Simulation summary

* gamma-tungstic oxide, -3% uniaxial strain along [100]: GGA-PBEsol V/N 13.5 Å3/atom [expt.: unstrained WO3 (P21/c): volume 13.24 Å³/atom (diffraction)]
* Sn3TaS5Te2Se in Pm: r²SCAN+rVV10 density ρ 5.505 g/cm^3, average nearest-neighbor distance ⟨dNN⟩ 2.580 Å, unit-cell parameter a 6.275 Å, b-axis length 3.735 Å, lattice parameter c 13.28 Å, conventional-cell β 91.36 deg
* 3R-tantalum diselenide, +1.5% shear strain between [1-100] and [11-20]: r²SCAN+D3(BJ) minimum optical phonon frequency ω_min at the Γ point (imaginary modes negative) 140.2 1/cm
* TlZnCsCl4 in I4mm: r²SCAN+SOC formation energy per atom -1.56 eV atom⁻¹
* CSi9 in I-4: PET-OMAD-S (machine-learned potential) C44 79.48 GPa, polycrystalline Poisson's ratio ν (Hill average) 0.242, Vickers hardness predicted by an empirical model 9.862 GPa, longitudinal acoustic velocity (polycrystalline average) 8.743 km s⁻¹, aggregate shear-wave velocity VS 5.102 km s⁻¹, Debye characteristic temperature from elastic data 648.6 K
* Mg2PtZn in P63/mmc: LDA formation energy per atom -0.55 eV atom⁻¹
* Bi2STeBr2 in P3m1, on the lattice of Bi2STeCl2: rVV10 (remark: without LO-TO splitting) highest optical phonon frequency at Γ 237 1/cm
* Ba2Sb in I4/mmm, -1.5% uniaxial strain along [110]: GGA-PBEsol (remark: without LO-TO splitting) highest optical phonon frequency at Γ 107 1/cm
* Mo3NbS2Se6 in P3m1: rVV10 minimum optical phonon frequency ω_min at the Γ point (imaginary modes negative) 15.27 1/cm
* CoK2O2F in P-3m1: HSE06 calculated band gap 4.00 eV
* TaNbV2Al2 in Imm2: r²SCAN V/N 15.5 Å3/atom
* Ru3HfSc2Si3 in Amm2: GGA-PBEsol V/N 15.1 Å3/atom
* RbScC2O6 in R-3: RPA@r²SCAN formation energy per atom -2.25 eV atom⁻¹
* AuVZr2N in P4/mmm: MACE-MPA-0 (machine-learned potential) K0 143 GPa
* Al2AuPt3Mg4 in C2: GGA-PBEsol K0 105 GPa
* La4Zn4Ge2InSn in Imm2: TM (remark: doubtful: it includes the strain energy of another functional's geometry) formation energy per atom -0.62 eV atom⁻¹